First-principles data

Calculations on ordered Mo₀.₂₅W₀.₇₅N₂ in P-6m2, no. 187 with PBEsol yield a formation energy of -0.5 eV/atom.
Calculations on AuCl₂HRb₄ in P2/m, no. 10 with MACE-MPA-0 (machine-learned potential) yield a volume of 37 Å³/atom.
With PBEsol, we obtain for the titanium manganese boride Ti₂MnB₆ in R-3m, no. 166 (remark: without LO-TO splitting) a highest zone-center phonon of 948 cm-1.
Calculations on AsBi₃Y₄ in Cmmm, no. 65 with LAK (remark: doubtful: it includes the strain energy of another functional's geometry) yield a formation energy of -1.0 eV/atom.
With BEEF-vdW, we obtain for CGeSiSn in P-4m2, no. 115 a volume of 19 Å³/atom.
With SevenNet-0 (machine-learned potential), we obtain for As₂B₄InP₃ in R3m, no. 160 (under 1.5 GPa) a lowest optical phonon at the zone centre (negative if imaginary) of -29.70 cm⁻¹.
With r²SCAN, we obtain for rock-salt gallium mononitride in Fm-3m, no. 225 a volume of 9 Å³/atom. Experiment gives GaN (P63mc) a volume of 11.52 Å³/atom (diffraction).
With MACE-MPA-0 (machine-learned potential), we obtain for the magnesium titanium carbide MgTi₂C in P6₃/mmc, no. 194 an elastic constant C44 of 43.71 GPa and a Poisson's ratio (Hill average) of 0.312.
Calculations on SeSnSr₂Te₃ in Ama2, no. 40 with PBEsol yield a lowest optical phonon at the zone centre (negative if imaginary) of 32.08 cm⁻¹.
Calculations on strontium titanium trioxide (SrTiO₃) in P2₁/m, no. 11 with r²SCAN yield a density of 3.729 g/cm³, a mean distance to the nearest neighbour of 1.951 Å, a lattice constant a of 5.807 Å, a lattice constant b of 3.862 Å, a lattice constant c of 7.836 Å and a β of the conventional cell of 111.6 °. Experimentally, SrTiO3 (cubic, Pm-3m) has a density of 5.1 g/cm³ (298 K).
With PBEsol, we obtain for intermetallic NbIr₃ in Pm-3m, no. 221 ((001)-plane biaxial strain: +2.25%) a volume of 15 Å³/atom. In experiments on unstrained NbIr3 (Pm-3m), the volume is 14.75 Å³/atom (diffraction).
Calculations on S₅Se₅Ti₄Zr in P3m1, no. 156 with HSE06+D3(BJ) (remark: doubtful: it includes the strain energy of another functional's geometry) yield a formation energy of -1.5 eV/atom.
Calculations on the magnesium tin sulfide Mg₆SnS₈ in Fm-3m, no. 225 with r²SCAN yield an electron effective mass of 0.34 m_e.
Calculations on CdBe3S3Se in Pmm2 with SevenNet-l3i5+D3(BJ) (machine-learned potential) yield a shear modulus (Hill average) of 33.22 GPa, a Young's modulus (Hill average) of 87.65 GPa, a Poisson's ratio (Hill average) of 0.319, a longitudinal speed of sound in a polycrystal of 5.712 km/s, a transverse speed of sound in a polycrystal of 2.943 km/s and an elastic Debye temperature of 381.4 K.
With r2SCAN+D4, we obtain for ordered In₀.₂Al₀.₈P in R3m, no. 160 an electron effective mass of 0.34 m_e.
With PBEsol, we obtain for HgCd2STe2 in C2 (remark: without LO-TO splitting) a highest zone-center phonon of 250 cm-1.